DFT results

Formula & Symmetry & System & Functional & Remark & Result & measured \\
\hline
Sb$_2$Se$_2$Te & R$\bar{3}$m & +2% uniaxial strain along [0001], other dimensions held & r2SCAN+D3(BJ) & - & calculated smallest direct gap 0.697 eV & - \\
Al$_6$MoO$_{12}$ & R$\bar{3}$ & - & PBEsol0 & - & calculated smallest direct gap 4.809 eV; shear modulus (Hill average) 130.2 GPa; Young's modulus (Hill average) 333.0 GPa; elastic constant C11 420.9 GPa; elastic constant C12 148.6 GPa; elastic constant C13 180.6 GPa & - \\
orthorhombic Sb$_2$Se$_3$ & Pnma & +3% shear strain between [001] and [010] & DD-RSH-CAM & - & calculated smallest direct gap 1.355 eV & unstrained Sb2Se3 (Pnma): smallest direct gap = 1.22 eV \\
Mg$_2$Si & Fm$\bar{3}$m & +2.4% uniaxial strain along [111], other dimensions held & HSE06@PBE & - & calculated smallest direct gap 2.291 eV & unstrained Mg2Si (Fm-3m): smallest direct gap = 2.17 eV (roughly, at 77 K, by reflectivity) \\
chalcopyrite CuGaS$_2$ & I$\bar{4}$2d & - & r2SCAN meta-GGA & - & calculated smallest direct gap 1.179 eV & band gap = 2.43 eV (chalcopyrite, 300 K) \\
Li3PO4 & Pnma & +3% biaxial strain in the (010) plane, other dimensions held & HSE06 hybrid DFT & - & calculated smallest direct gap 7.479 eV & unstrained Li3PO4 (Pnma): optical gap = 8.16 eV (single crystal, 293 K, optical absorption edge at K = 100 cm-1) \\
SiO$_2$ & Cc & +3% shear strain between [010] and [001] & GLLB-SC & - & calculated smallest direct gap 10.12 eV & unstrained SiO2 (P42/mnm): optical gap = 8.75 eV (single crystal, 290 K, optical absorption threshold) \\
ZnSnO$_3$ & R32 & on the lattice of ZnPbO3 & HSE06 hybrid DFT & - & calculated smallest direct gap 2.783 eV & unstrained ZnSnO3 (R-3): optical gap = 3.7 eV (at an unstated temperature, by optical absorption) \\
C4H11NO2 & P21/c & at 4.5 GPa & DD-r2SCANH & - & calculated smallest direct gap 9.080 eV & - \\
C8H2Cl4O4 & C2/m & - & DD-r2SCANH & - & calculated smallest direct gap 6.470 eV & - \\
Ga2SeS & P2/m & +0.5% uniaxial strain along [010] & GGA-PBEsol & - & calculated smallest direct gap 1.556 eV & - \\
RbBe$_4$As$_2$P & C2/m & - & PBE0 & - & calculated smallest direct gap 2.111 eV & - \\
KLi$_2$LaCl$_6$ & R3 & - & MGGAC & - & calculated smallest direct gap 5.408 eV & - \\
TiTeSe4O12 & P-1 & - & HSE06 hybrid DFT & - & calculated smallest direct gap 3.102 eV & - \\
Al$_2$SnTe & I$\bar{4}$2d & - & WC & - & calculated smallest direct gap 1.051 eV & - \\
CH$_3$N$_3$O$_2$S & P$\bar{1}$ & at 0.5 GPa & RS-DDH & - & calculated smallest direct gap 7.663 eV & - \\
BeCd$_5$Se$_6$ & P3m1 & - & B1WC & - & calculated smallest direct gap 1.563 eV & - \\
PbZrO$_3$ & Pbam & +3% biaxial strain in the (001) plane, other dimensions held & HSE06 hybrid DFT & - & calculated smallest direct gap 4.009 eV; hole mass (harmonic mean over directions) 0.643 m_e; energy relative to the unstrained cell 14.60 meV/atom; mean in-plane stress, positive in tension 5.152 GPa & - \\
InAl3As3P & Amm2 & +3% shear strain between [100] and [001] & GGA-PBEsol & - & calculated smallest direct gap 1.026 eV & - \\
HfO$_2$ & Pmn2$_1$ & - & HSE06 hybrid DFT & - & calculated smallest direct gap 5.842 eV & HfO2 (phase not stated): smallest direct gap = 5.9 eV \\
AgCd$_2$InS$_4$ & Cm & - & r2SCAN meta-GGA & - & calculated smallest direct gap 0.567 eV & - \\
half-Heusler YNiBi & F$\bar{4}$3m & +2% biaxial strain in the (001) plane & r2SCAN meta-GGA & - & calculated smallest direct gap 0.518 eV & - \\
ScNbO$_4$ & Cmmm & -1.6% uniaxial strain along [100] & GW (G0W0@r2SCAN) & - & calculated smallest direct gap 3.770 eV & ScNbO4 (P2/c): optical gap = 4.8 eV (from a fit with excitons, not a Tauc plot, at room temperature, by diffuse reflectance, on a powder) \\
TiGeO$_4$ & I$\bar{4}$ & - & GGA-PBEsol & - & calculated smallest direct gap 4.458 eV & - \\
ZnS & P3m1 & +2% biaxial strain in the (10-10) plane, other dimensions held & HSE06 hybrid DFT & - & calculated smallest direct gap 3.154 eV & unstrained ZnS (zincblende, F-43m): band gap = 3.7 eV (300 K) \\
C$_4$H$_5$ClN$_2$O$_4$ & P2$_1$/c & at 6 GPa & rVV10 & - & calculated smallest direct gap 3.095 eV & - \\
Mg3STe2 & Imm2 & - & evGW@r2SCAN & - & calculated smallest direct gap 4.067 eV & - \\
B2AsBi & R3m & - & M08-HX & doubtful & calculated smallest direct gap 2.941 eV & - \\
HgGaBr$_4$ & P$\bar{1}$ & - & DD-r2SCANH & - & calculated smallest direct gap 4.333 eV & - \\
YGaB2O6 & R-3 & - & r2SCAN meta-GGA & - & calculated smallest direct gap 6.031 eV & - \\
CaMgSn2P4 & I-4 & - & HSE06 hybrid DFT & - & calculated smallest direct gap 1.996 eV; hole mass (harmonic mean over directions) 0.423 m_e & - \\
NbF$_5$ & P4/n & - & HSE06+D3 & - & calculated smallest direct gap 7.228 eV & - \\